DFT results

With HSE06 hybrid DFT, we obtain for Li8Be4Sn3Ge (P-43m) an E_f of -0.21 eV/atom.

With HSE06 hybrid DFT, we obtain for Ba4Hg2AsP3 (Cm) a mean As–neighbor distance (2 nearest neighbors) of 2.963 Å and a mean P–neighbor distance (2 nearest neighbors) of 2.740 Å.

With DFT-LDA, we obtain for the (001) pyrite-type PdSe2 surface (slab thickness = 12.5 Å) a work function φ of 5.24 eV. When PdSe2 (puckered pentagonal layered, Pbca) is measured, the work function is 4.88 eV (film, 20 layers, Kelvin probe force microscopy).

Calculations on Ni7Al3 (C2/m) with r2SCAN meta-GGA yield an E_f of -0.46 eV/atom.

Calculations on vanadium on the Mo site in W2MoAl (Ama2) (on 1 of 8 sublattice sites) with r2SCAN+rVV10 yield a substitution energy E_sub of -0.19 eV.

With HSE06 hybrid DFT, we obtain for a neutral Ag-on-Cu antisite defect (Ag_Cu) in Ni3AgCu2Sn2 (P-4m2) (periodic cell with 32 atoms) a D(E) averaged from about 0.4 eV below to about 0.4 eV above E_F of 0.373 states/eV per atom.

Calculations on Se substituting for Zn in chalcopyrite ZnGeP2 (I-42d) (1 in 8) with r2SCAN meta-GGA yield a substitution energy E_sub of 3.19 eV.

Calculations on a neutral Se vacancy in a sheet of Ta2Te2Se (30-atom cell, from the pure elements) with r2SCAN meta-GGA yield a formation enthalpy of 3.21 eV.

With HLE17, we obtain for the (110) SrAuAs surface (I41md) (slab thickness = 6.2 Å) an ionization energy of 4.38 eV.

With DFT-LDA, we obtain for the (010) Ni3CuSn3 surface (Cm) (slab thickness = 8.1 Å) a work function φ of 4.69 eV.

With HSE06 hybrid DFT, we obtain for Al3Sb2As (Cmcm) (remark: doubtful: it includes the strain energy of another functional's geometry) an E_f of -0.11 eV/atom.

Calculations on the neutral Bi vacancy (V_Bi) in AuNiBi2 (P-3m1) (periodic cell with 36 atoms) with r2SCAN meta-GGA yield an average displacement of first-nearest-neighbor atoms away from the defect site of 0.029 Å and a displacement d_max of the most displaced host atom of 0.208 Å.

With MS0, we obtain for the (001) HfVGe surface (P4/nmm) (slab thickness = 7.2 Å) a work function φ of 3.08 eV.

Calculations on La18Ir3CoNi2 (P-1) with HSE06 hybrid DFT (remark: doubtful: it includes the strain energy of another functional's geometry) yield an E_f of -0.26 eV/atom.

With HSE03, we obtain for the (10-11) Rh2Pd3 surface (R-3m) (slab thickness = 9.4 Å) a D(E) averaged from about 0.2 eV below to about 0.2 eV above E_F of 1.048 states/eV per atom.

With MACE-MPA-0 (machine-learned potential), we obtain for Ni7Li5 (Pmm2) an E_f of 0.01 eV/atom.